First-principles data

According to GW (G₀W₀@PBEsol), hexagonal KVSe₂ in P6₃/mmc has a calculated smallest direct gap of 0.855 eV. According to r2SCAN, Nb3In in Pm-3n (+1.5% uniaxial strain along [110]) has a volume of 18.7 Å³ per atom. When unstrained Nb3In (Pm-3n) is measured, the volume is 18.64 Å³/atom (diffraction). According to PBEsol, PdS in P63/mmc (+2% biaxial strain in the (0001) plane) has a density of states within about 0.2 eV of the Fermi level of 0.527 states/eV per atom, an energy relative to the unstrained cell of 6.589 meV/atom and a mean in-plane stress, positive in tension of 3.508 GPa. At the PET-OMat-S+D3(BJ) (machine-learned potential) level, monoclinic C₂N₂O₆S₂ in C2/c (at 3 GPa) shows a lowest optical phonon at the zone centre (negative if imaginary) of 64.54 cm⁻¹. According to HSE06, V6NiP in P-3 has a calculated band gap of 0.00 eV. According to HSE03, rhombohedral CrSbF₆ in R3̄ has a calculated band gap of 4.02 eV. At the PET-OMat-S (machine-learned potential) level, cubic Zr₄Ru₈SnGe₃ in Pm3̄m shows a lowest optical phonon at the zone centre (negative if imaginary) of 131.5 cm⁻¹. According to PBEsol, monoclinic Cd₃ZnTe₂Se₂ in Cm (P1 order with 50% unlike pairs) has a density of 5.749 g/cm³, a mean distance to the nearest neighbour of 2.572 Å, a lattice constant a of 12.29 Å, a lattice constant b of 8.752 Å, a lattice constant c of 8.759 Å and a β of the conventional cell of 90.02 °. According to r2SCAN, MoPt2-type VPt₂ has a transverse speed of sound in a polycrystal of 2.692 km/s and an elastic Debye temperature of 368.0 K. According to r2SCAN0, tetragonal Li₂YbErF₈ in I4̄ (remark: 4f moments left out) has a largest spin moment on one atom of 2.941 μB. At the PBEsol level, trigonal CsRbMgFeH₆ in P3m1 (remark: doubtful) shows a hole mass (harmonic mean over directions) of 8.406 m_e. At the HSE06 level, monoclinic Ca₂UAs₂O₁₀ in C2/m shows a volume of 14.1 Å³ per atom. According to r2SCAN, cotunnite hafnium oxide (+2% uniaxial strain along [010]) has a calculated band gap of 4.17 eV. As measured, unstrained HfO2 (monoclinic, P21/c) has a band gap of 5.7 eV. According to optB86b-vdW, orthorhombic Ru₂Sn₃Pb in Fmm2 has a density of states within about 0.2 eV of the Fermi level of 0.741 states/eV per atom. According to LDA, tetragonal YMnPdP₂ in I4̄m2 (on the lattice of YMnNiP2) has a density of states within about 0.2 eV of the Fermi level of 0.537 states/eV per atom. According to PBEsol, tetragonal Zn₄O₃Se in I4̄2m (on the lattice of Zn4O3S) has a mean distance to the nearest neighbour of 2.016 Å and a mean distance from the Se site to its 4 nearest neighbours of 2.336 Å. According to r2SCAN, CdSnP2 in Pmn21 has a density of states within about 0.4 eV of the Fermi level of 0.041 states/eV per atom and an energy relative to the I-42d order of 62.34 meV/atom. At the MACE-MPA-0 (machine-learned potential) level, cubic BaCaSnBiO₆ in F4̄3m (at 12 GPa) shows a volume of 14.3 Å³ per atom. At the r2SCAN level, tetragonal CsAuSe₂ in P4/mbm (at 0.5 GPa) shows a hole mass (harmonic mean over directions) of 1.054 m_e. According to MACE-MPA-0 (machine-learned potential), rhombohedral Sr₂CuGe in R3m has a lowest optical phonon at the zone centre (negative if imaginary) of 77.50 cm⁻¹. At the MS1 level, PtAg in R-3m (+1% biaxial strain in the (0001) plane, other dimensions held) shows a density of states within about 0.2 eV of the Fermi level of 0.758 states/eV per atom, a mean Fermi velocity of 4.809 10⁵ m/s, an energy relative to the unstrained cell of 4.829 meV/atom and a mean in-plane stress, positive in tension of 4.329 GPa. At the PBEsol level, monoclinic Fe₂Ir₄Pt₃ in C2/m (on the lattice of Fe2Ir4Ni3) shows a density of states within about 0.2 eV of the Fermi level of 0.978 states/eV per atom, a spin polarisation near the Fermi level of 6.98 % and a largest spin moment on one atom of 2.014 μB. At the PET-MAD-S 1.6 (machine-learned potential) level, rhombohedral AgYPo₂ in R3̄m shows an elastic constant C11 of 65.43 GPa, an elastic constant C12 of 33.80 GPa, an elastic constant C13 of 32.02 GPa, an elastic constant C33 of 56.89 GPa and an elastic constant C44 of -8.77 GPa. At the rev-vdW-DF2 level, rhombohedral carbonyl sulfide in R3m (remark: without LO-TO splitting) shows a top optical phonon of 1999 cm⁻¹. Experiment gives COS (R3m) a highest zone-centre phonon of 2004 cm⁻¹ (film, 65 K, infrared transmission at normal incidence).